Within rSCAN, Ni7Si4 [No. 187] is found to have a mean density of states in a window of roughly ±0.4 eV centred on E_F of 0.461 states/eV per atom. Within DFT (LDA), mu-Nb7Co6 is found to have a mean density of states in a window of roughly ±0.4 eV centred on E_F of 1.127 states/eV per atom. Within optB88-vdW, Sb4TeSe [P-3m1] (+2.25% uniaxial strain along [0001]) (remark: doubtful) is found to have a mean density of states in a window of roughly ±0.4 eV centred on E_F of 0.426 states/eV per atom. Ni [No. 225] (spins ferromagnetic) was studied in MS2, where its mean density of states in a window of roughly ±0.4 eV centred on E_F equals 1.031 states/eV per atom, its near-E_F spin polarization equals -70.81 % and its largest local spin magnetic moment μ_spin equals 0.865 μB. Measurements on Ni (Fm-3m) find an ordered moment of 0.62 μB (for Ni, neutron scattering). Within DFT (PBE), Pt2Ni6GeSi7 [No. 6] (-1% biaxial strain in the (001) plane) is found to have a mean density of states in a window of roughly ±0.4 eV centred on E_F of 0.317 states/eV per atom, a strain energy of 2.339 meV atom⁻¹ and a mean biaxial stress (tension positive) of -2.768 GPa. Within DFT (PBEsol), La2Mn3Ir3Ge4 [P2/m] (+0.75% biaxial strain in the (001) plane) is found to have a mean density of states in a window of roughly ±0.4 eV centred on E_F of 0.649 states/eV per atom, a near-E_F spin polarization of -42.15 %, a largest local spin magnetic moment μ_spin of 2.536 μB and a mean biaxial stress (tension positive) of 1.919 GPa. Within LAK, Mo2Si5C7 [R3m] (+3% biaxial strain in the (0001) plane) is found to have a mean density of states in a window of roughly ±0.4 eV centred on E_F of 0.244 states/eV per atom. Within DFT (PBEsol), MoNb6N7 [R-3m] is found to have a mean density of states in a window of roughly ±0.4 eV centred on E_F of 0.512 states/eV per atom.